With the study of a defect (r2SCAN, against HSE06's band edges), we obtain for Be substituting for Al (Be_Al) in beta-AgAlO2 a formation energy of the dopant with the Fermi level at midgap of 1.37 eV.
Calculations on the (20-1) surface plane of monoclinic Ca7Zn16GeSb16 [C2/m] with r2SCAN yield a γ_surf of 0.47 J/m^2.
Measurements on BaZrO3 (Pm-3m) find a volume of 14.73 Å³/atom (diffraction). Calculations on cubic BaZrO3 [Pm-3m] with r2SCAN yield a mean atomic volume of 14.9 Å3/atom.
With r2SCAN, we obtain for hexagonal Sm2Ni2I [P63/mmc] (remark: 4f moments left out; the magnetic order is undecided) a maximum on-site magnetic moment of 0.10 μB, a magnetization of 0.01 T, a Fermi-level spin polarization magnitude of 15 % and a FM stabilisation energy against the most favourable competing order of 0.0 meV per magnetic atom.
Calculations on hexagonal Sc3O [P6322] with r2SCAN (remark: with most of the surface rearranged) yield an elongation of the equilibrium crystal habit of 1.16, a flatness of the Wulff construction of 1, a ⟨γ⟩_Wulff of 1.21 J/m^2, an energy of formation for a particle 5 nanometres in size of -1.402 eV/atom and a Wulff crystal sphericity of 0.94.
Calculations on triclinic KBa2Bi5O12 [P1] with HSE06 yield a theoretical bandgap energy of 0.91 eV.
Calculations on triclinic La16TbIr15O48 [P1] with r2SCANh (remark: 4f levels left out) yield a theoretical bandgap energy of 1.95 eV.
Calculations on monoclinic SrCaMg4N4 [P21/m] with HSE06 yield a theoretical min. direct gap of 3.07 eV, a theoretical band gap with SOC of 3.06 eV, a density ρ of 3.44 g/cm³ and a formation energy with respect to competing phases of 67 meV per atom.
With r2SCAN+rVV10, we obtain for hexagonal In4AsP3 [P63mc] a density ρ of 4.98 g/cm³, a formation energy with respect to competing phases of 8 meV per atom and a cohesive energy of 3.38 eV/atom.
Calculations on trigonal GaAlAs2O8 [P-31m] with r2SCAN+rVV10 yield a compression modulus of 225 GPa.
Calculations on the (111) surface plane of monoclinic Lu2Hf2O7 [C2/m] with r2SCAN yield a γ_surf of 1.11 J/m^2.
With r2SCAN+U+rVV10, we obtain for trigonal Tl2Cu3SnO6 [P-3m1] a maximum on-site magnetic moment of 0.64 μB, a magnetization of 0.00 T and a FM stabilisation energy against the most favourable competing order of -3 meV per magnetic atom.
Calculations on monoclinic Y2Cu2O5 [Pm] with r2SCAN+U yield a compression modulus of 102 GPa.
With r2SCAN+rVV10, we obtain for the (001) surface plane of monoclinic KPtGa2 [P21/c] an electron work function of 3.06 eV.
Calculations on tetragonal Ta7Si5As6Se [P-4m2] with r2SCAN yield a compression modulus of 170 GPa.
Calculations on trigonal Ti2Pt2C [P-3m1] with r2SCAN yield a mean atomic volume of 13.5 Å3/atom.
Calculations on Sn2Sb [R-3m] with rev-vdW-DF2 yield an enthalpy of formation of 0.03 eV/atom.
With r2SCAN, we obtain for Pr3AsO6 [Pc] (no spin) (remark: 4f levels left out) a theoretical bandgap energy of 4.00 eV.
With r2SCAN, we obtain for trigonal Ta8C6N3 [P-31m] a magnetic moment per atom of 0.00 μ_B/atom.
With HSEsol, we obtain for orthorhombic CsZn2AlTe4 [C2221] an enthalpy of formation of -0.72 eV/atom.
With r2SCAN+rVV10, we obtain for pyrite-type MgSe2 [Pa-3] a hydrogenic donor binding energy of 111.9 meV, an aB* of a hydrogen-like donor of 6.5 Å and a static relative permittivity εr screening a point charge of 9.9.
Calculations on Co2ZnGa4Ge [P42/m] with r2SCAN+rVV10 yield an enthalpy of formation of -0.12 eV/atom.
Calculations on orthorhombic LaYO3 with r2SCAN yield a mean atomic volume of 15.3 Å3/atom.
Calculations on orthorhombic CaMgPd [Pnma] with r2SCAN yield a shear modulus of elasticity of 24 GPa and a Young's modulus E of 62 GPa.